Calculated properties

| Compound | Symmetry | System | Functional | Remark | Result | expt. |
|---|---|---|---|---|---|---|
| anatase titanium dioxide | I4<sub>1</sub>/amd | - | vdW-DF | - | directionally averaged hole effective mass (harmonic mean) 1.523 m_e | hole mass = 0.8 m_e (anatase, 298 K) |
| Sn4S2TeSe | Pm | -2.4% biaxial strain in the (001) plane | mBJ | - | directionally averaged hole effective mass (harmonic mean) 0.281 m_e | - |
| CdHgZn<sub>2</sub>S<sub>4</sub> | P3m1 | - | PW91 | - | directionally averaged hole effective mass (harmonic mean) 0.315 m_e | - |
| YInAlN<sub>3</sub> | I4mm | - | mBJ | doubtful | directionally averaged hole effective mass (harmonic mean) 0.436 m_e | - |
| GeSi<sub>4</sub>C<sub>5</sub> | I-4m2 | +1.2% strain applied along the [110] axis | r2SCAN+D3(BJ) | doubtful | directionally averaged hole effective mass (harmonic mean) 0.452 m_e | - |
| SnZnO<sub>2</sub> | P4/nmm | - | LDA | - | directionally averaged hole effective mass (harmonic mean) 0.604 m_e | - |
| InB<sub>2</sub>AlN<sub>4</sub> | P3m1 | - | optB88-vdW | - | directionally averaged hole effective mass (harmonic mean) 0.622 m_e | - |
| K<sub>2</sub>NaScF<sub>6</sub> | P4/mmm | - | LDA | doubtful | directionally averaged hole effective mass (harmonic mean) 8.486 m_e | - |
| TiNiSi | F-43m | - | PBEsol | - | directionally averaged hole effective mass (harmonic mean) 1.148 m_e; modulus of rigidity (Hill average) 100.1 GPa; VRH Young's modulus 251.1 GPa; C<sub>11</sub> 288.3 GPa; C<sub>12</sub> 111.5 GPa | - |
| ScInN<sub>2</sub> | P4/mmm | -1.5% strain applied along the [001] axis | PBE | doubtful | directionally averaged hole effective mass (harmonic mean) 0.602 m_e | - |
| CdZn<sub>2</sub>S<sub>3</sub> | P3m1 | - | TPSS | - | directionally averaged hole effective mass (harmonic mean) 0.523 m_e | - |
| Cs<sub>2</sub>PbSe<sub>3</sub> | C2/m | - | LDA | doubtful | directionally averaged hole effective mass (harmonic mean) 0.419 m_e | - |
| BaSrHfSnO<sub>6</sub> | Pmmm | +1.6% [010] uniaxial strain, lateral dimensions fixed | PBEsol | doubtful | directionally averaged hole effective mass (harmonic mean) 1.150 m_e | - |
| 2H-zinc sulfide | - | - | PBEsol | - | directionally averaged hole effective mass (harmonic mean) 0.439 m_e | hole mass = 1.4 m_e (along c, top) |
| AlB3N4 | P-4m2 | +1.5% biaxial strain in the (110) plane | LDA | - | directionally averaged hole effective mass (harmonic mean) 0.799 m_e; E<sub>strain</sub> 6.032 meV per atom; mean in-plane stress σ<sub>∥</sub> (positive = tensile) 9.608 GPa | - |
| ZnSnN2 | P21/c | - | LAK | - | directionally averaged hole effective mass (harmonic mean) 0.306 m_e | - |